Simulation summary

TiV2O6 in Cm; r2SCAN+U; net moment: 0.0 μB per atom
LaSnBi in No. 63; rev-vdW-DF2; net moment: 0.0 μB per atom
CaCoC2 in Amm2; r2SCAN; net moment: 0.0 μB per atom
TlAg<sub>2</sub>GaSe<sub>4</sub> in No. 82; HSE06+D3; net moment: 0.0 μB per atom
Rb2Zn(SO4)2·6H2O in P21/c; r2SCAN+U+rVV10; net moment: 0.0 μB per atom
Ta<sub>4</sub>Ni<sub>2</sub>C in No. 227; r2SCAN; net moment: 0.0 μB per atom
Pt<sub>2</sub>HfSi in No. 62; r2SCAN; net moment: 0.0 μB per atom
LiYAsH in No. 129; r2SCAN+rVV10; net moment: 0.0 μB per atom
TiMoB<sub>2</sub> in No. 26; r2SCAN; net moment: 0.0 μB per atom
zinc blende aluminum monophosphide in No. 216; HSE06; net moment: 0.0 μB per atom
germanous oxide (GeO) in No. 19; r2SCAN; net moment: 0.0 μB per atom
LaMnSi<sub>2</sub> in No. 63; revTPSS (remark: the magnetic order is undecided); net moment: 0.5 μB per atom [expt.: net moment 0.45 μB/atom (extrapolated to infinite field, at 4.2 K, by magnetic measurements, on a polycrystal)]
D03 Fe<sub>3</sub>Ga; PBEsol; net moment: 1.5 μB per atom
NiPdSi2 in Pmc21; r2SCAN; net moment: 0.0 μB per atom
Li2SnSiS4 in I-42m; r2SCAN+rVV10; net moment: 0.0 μB per atom
LuInO<sub>3</sub> in No. 185; r2SCANh; net moment: 0.0 μB per atom
orthorhombic Ag3KSe5Tm2 in Cmcm, orthorhombic; r2SCAN+rVV10 (remark: 4f moments left out); net moment: 0.0 μB per atom
Pb<sub>2</sub>PtO<sub>4</sub> in No. 55; r2SCAN+rVV10; net moment: 0.0 μB per atom
CuTaO<sub>3</sub> in No. 12; r2SCAN; net moment: 0.0 μB per atom
ScNi<sub>3</sub>Ga<sub>2</sub> in No. 194; r2SCAN; net moment: 0.0 μB per atom
SrZrNi<sub>2</sub>As<sub>2</sub> in No. 164; r2SCAN+rVV10; net moment: 0.0 μB per atom
BaFeO3 in Pm-3m; PBEsol; net moment: 0.7 μB per atom [expt.: saturation moment per atom 0.7 μB (cubic perovskite, powder, in a saturating field, magnetisation)]
Ba2Zn in I4/mmm; optB86b-vdW; net moment: 0.0 μB per atom
CrNiAs<sub>2</sub> in No. 164; r2SCAN; net moment: 0.0 μB per atom